Simulation summary

formula	space group	system	theory	remark	result	experiment
MnSnSb$_2$	I-42d, tetragonal	-	HSE06+D3	-	calculated minimum vertical gap between the valence and conduction bands 1.52 eV; density ρ 5.44 g/cc	-
KTaMoO$_6$	P2, monoclinic	-	DFT-HSE06	-	calculated minimum vertical gap between the valence and conduction bands 3.50 eV; calculated band-gap energy (incl. SOC) 3.28 eV; density ρ 5.65 g/cc; E$_{hull}$ (compound itself excluded from the hull) 33 meV atom⁻¹	-
Tl$_4$TiS$_4$	P-43m, cubic	-	DFT-HSE06	-	calculated minimum vertical gap between the valence and conduction bands 2.29 eV	-
hexagonal delafossite YCuO$_2$	-	-	DFT-HSE06	-	calculated minimum vertical gap between the valence and conduction bands 4.06 eV; calculated band-gap energy (incl. SOC) 3.93 eV	YCuO2 (phase not stated): optical gap 3.5 eV
ZnBeGe$_2$N$_4$	I-4, tetragonal	-	DFT-HSE06	-	calculated minimum vertical gap between the valence and conduction bands 3.83 eV	-
Sr$_3$Mg$_2$As$_2$Te$_2$	R-3m, rhombohedral	-	DFT-HSE06	-	calculated minimum vertical gap between the valence and conduction bands 2.53 eV; calculated band-gap energy (incl. SOC) 1.81 eV	-
zirconium disulphide	Pnnm, orthorhombic	-	HSEsol	-	calculated minimum vertical gap between the valence and conduction bands 1.14 eV; calculated band-gap energy (incl. SOC) 1.13 eV; density ρ 3.92 g/cc; E$_{hull}$ (compound itself excluded from the hull) 113 meV atom⁻¹	ZrS2 (P-3m1): band gap 1.82 eV; ZrS2 (hexagonal, P-3m1): density 3.87 g/cm³
TlSr$_2$MoReTcO$_{12}$	C2/c, monoclinic	-	DFT-HSE06	-	calculated minimum vertical gap between the valence and conduction bands 1.90 eV	-
HgBe3Te4	Pmn21	-	DFT-HSE06	-	calculated minimum vertical gap between the valence and conduction bands 2.22 eV	-
Cs$_4$Mg$_3$As$_2$S$_2$	Cccm, orthorhombic	-	HSE06+D3	-	calculated minimum vertical gap between the valence and conduction bands 2.83 eV; calculated band-gap energy (incl. SOC) 2.68 eV; density ρ 4.09 g/cc; E$_{hull}$ (compound itself excluded from the hull) 24 meV atom⁻¹	-
CoCrMgO4	Imma	-	DFT-HSE06	-	calculated minimum vertical gap between the valence and conduction bands 3.61 eV	-
CrTeO6	P21, monoclinic	without spin polarization	r2SCAN+rVV10	-	calculated minimum vertical gap between the valence and conduction bands 1.96 eV	-
tricalcium tellurate	P2$_1$/c, monoclinic	-	DFT-HSE06	-	calculated minimum vertical gap between the valence and conduction bands 5.88 eV	-
Sr2CaF6	P-3m1	-	DFT-HSE06	-	calculated minimum vertical gap between the valence and conduction bands 9.13 eV	-
Au$_3$NbTe$_4$	P-43m, cubic	-	DFT-HSE06	-	calculated minimum vertical gap between the valence and conduction bands 1.76 eV; calculated band-gap energy (incl. SOC) 1.46 eV	-
BeGeN$_2$	Pmc2$_1$, orthorhombic	-	DFT-HSE06	-	calculated minimum vertical gap between the valence and conduction bands 4.81 eV	band gap 4.9 eV (powder, diffuse reflectance)
Ru4SnGe2Si	P1	-	DFT-HSE06	-	calculated minimum vertical gap between the valence and conduction bands 0.59 eV; calculated band-gap energy (incl. SOC) 0.39 eV	-
RaSr$_2$(O$_2$)$_3$	P-1, triclinic	-	DFT-HSE06	-	calculated minimum vertical gap between the valence and conduction bands 4.57 eV; calculated band-gap energy (incl. SOC) 4.56 eV	-
Pr$_{10}$H$_3$(SeH)$_3$Se$_{12}$	P6$_3$/m, hexagonal	-	DFT-HSE06	4f levels left out	calculated minimum vertical gap between the valence and conduction bands 1.27 eV	-
KYPd$_6$Se$_8$	Pm-3, cubic	-	DFT-HSE06	-	calculated minimum vertical gap between the valence and conduction bands 0.69 eV; calculated band-gap energy (incl. SOC) 0.61 eV	-
LaBO3	P21/m	-	DFT-HSE06	-	calculated minimum vertical gap between the valence and conduction bands 5.40 eV	-
Zn$_2$InSbN$_4$	Pmn2$_1$, orthorhombic	-	DFT-HSE06	-	calculated minimum vertical gap between the valence and conduction bands 1.38 eV; calculated band-gap energy (incl. SOC) 1.38 eV	-
beryllium carbonate	R-3, rhombohedral	-	DFT-HSE06	-	calculated minimum vertical gap between the valence and conduction bands 7.66 eV	-
BeTiN$_2$	P3m1, trigonal	-	r2SCANh	-	calculated minimum vertical gap between the valence and conduction bands 2.85 eV; density ρ 4.01 g/cc; E$_{hull}$ (compound itself excluded from the hull) 62 meV atom⁻¹	-